triclinic Mn2FeAlO6 [P1]; r²SCAN+U; first-order pressure coefficient of the electronic gap: -9.1 meV/GPa; computed change in band gap per unit volumetric strain: 1.77 eV; computed rate of change of the minimum vertical gap with the natural logarithm of volume: 1.90 eV; d ln M/d ln V: 0.27; bulk modulus of elasticity: 195 GPa
C8H6Br2CdN4 [Cmcm]; r²SCAN+rVV10; first-order pressure coefficient of the electronic gap: -91.8 meV/GPa; computed change in band gap per unit volumetric strain: 1.91 eV; computed rate of change of the minimum vertical gap with the natural logarithm of volume: 1.91 eV; bulk modulus of elasticity: 20.8 GPa
monoclinic InCrBr3 [P21/c]; r²SCAN+U+rVV10; first-order pressure coefficient of the electronic gap: -152 meV/GPa; computed change in band gap per unit volumetric strain: 2.89 eV; computed rate of change of the minimum vertical gap with the natural logarithm of volume: 2.83 eV; d ln M/d ln V: 0.08; bulk modulus of elasticity: 19.1 GPa
tetragonal CO2 [P42/mnm]; r²SCAN+rVV10; first-order pressure coefficient of the electronic gap: 20.6 meV/GPa; computed change in band gap per unit volumetric strain: -0.22 eV; computed rate of change of the minimum vertical gap with the natural logarithm of volume: -1.67 eV; bulk modulus of elasticity: 10.9 GPa [observed: CO2 (Pa-3): bulk modulus 8 GPa (from measured speeds of sound)]
orthorhombic BaCa2MgTe4 [Cmcm]; r²SCAN+rVV10; first-order pressure coefficient of the electronic gap: -64.7 meV/GPa; computed change in band gap per unit volumetric strain: 2.30 eV; computed rate of change of the minimum vertical gap with the natural logarithm of volume: 1.87 eV; bulk modulus of elasticity: 35.5 GPa
cadmium chlorapatite (Cd5(PO4)3Cl); DFT (r2SCAN); first-order pressure coefficient of the electronic gap: 69.7 meV/GPa; computed change in band gap per unit volumetric strain: -6.69 eV; computed rate of change of the minimum vertical gap with the natural logarithm of volume: -6.69 eV; bulk modulus of elasticity: 95.9 GPa
CaAl2C2 [P-3m1]; DFT (r2SCAN); first-order pressure coefficient of the electronic gap: 3.0 meV/GPa; computed change in band gap per unit volumetric strain: -0.40 eV; computed rate of change of the minimum vertical gap with the natural logarithm of volume: -1.15 eV; bulk modulus of elasticity: 132 GPa
monoclinic Sr2Ag(BO3)2 [C2/m]; DFT (r2SCAN); first-order pressure coefficient of the electronic gap: 11.8 meV/GPa; computed change in band gap per unit volumetric strain: -0.82 eV; computed rate of change of the minimum vertical gap with the natural logarithm of volume: -0.72 eV; d ln M/d ln V: -0.39; bulk modulus of elasticity: 69.8 GPa
triclinic BaCu(CO3)2 [P-1]; DFT (r2SCAN); first-order pressure coefficient of the electronic gap: 44.3 meV/GPa; computed change in band gap per unit volumetric strain: -0.81 eV; computed rate of change of the minimum vertical gap with the natural logarithm of volume: -0.71 eV; d ln M/d ln V: 0.18; bulk modulus of elasticity: 18.2 GPa
C-type Dy2O3; DFT (r2SCAN) (remark: 4f levels left out); first-order pressure coefficient of the electronic gap: 26.0 meV/GPa; computed change in band gap per unit volumetric strain: -4.07 eV; computed rate of change of the minimum vertical gap with the natural logarithm of volume: -4.28 eV; bulk modulus of elasticity: 156 GPa [observed: bulk modulus 149.51 GPa (Mn2O3 type, polycrystal, 298 K, isothermal, resonance)]
orthorhombic Nd2SnS5 [Pbam]; DFT (r2SCAN) (remark: 4f levels left out); first-order pressure coefficient of the electronic gap: -6.6 meV/GPa; computed change in band gap per unit volumetric strain: 0.49 eV; computed rate of change of the minimum vertical gap with the natural logarithm of volume: -0.52 eV; bulk modulus of elasticity: 73.5 GPa
Ag2H2P2O7 [Fddd]; DFT (r2SCAN); first-order pressure coefficient of the electronic gap: -19.9 meV/GPa; computed change in band gap per unit volumetric strain: 1.48 eV; computed rate of change of the minimum vertical gap with the natural logarithm of volume: 1.48 eV; bulk modulus of elasticity: 74.2 GPa
orthorhombic Ba2ZnS3 [Pnma]; r²SCAN+rVV10; first-order pressure coefficient of the electronic gap: -37.4 meV/GPa; computed change in band gap per unit volumetric strain: 1.81 eV; computed rate of change of the minimum vertical gap with the natural logarithm of volume: 1.81 eV; bulk modulus of elasticity: 48.5 GPa
monoclinic CsCl4 [P21/c]; r²SCAN+rVV10; first-order pressure coefficient of the electronic gap: 11.1 meV/GPa; computed change in band gap per unit volumetric strain: -0.13 eV; computed rate of change of the minimum vertical gap with the natural logarithm of volume: -0.26 eV; bulk modulus of elasticity: 12.0 GPa
orthorhombic RbGeBr3 [Pna21]; r²SCAN+rVV10; first-order pressure coefficient of the electronic gap: -441 meV/GPa; computed change in band gap per unit volumetric strain: 5.90 eV; computed rate of change of the minimum vertical gap with the natural logarithm of volume: 5.90 eV; bulk modulus of elasticity: 13.4 GPa
C2H4BrN3 [P21/c]; r²SCAN+rVV10; first-order pressure coefficient of the electronic gap: 41.1 meV/GPa; computed change in band gap per unit volumetric strain: -0.60 eV; computed rate of change of the minimum vertical gap with the natural logarithm of volume: -0.64 eV; bulk modulus of elasticity: 14.6 GPa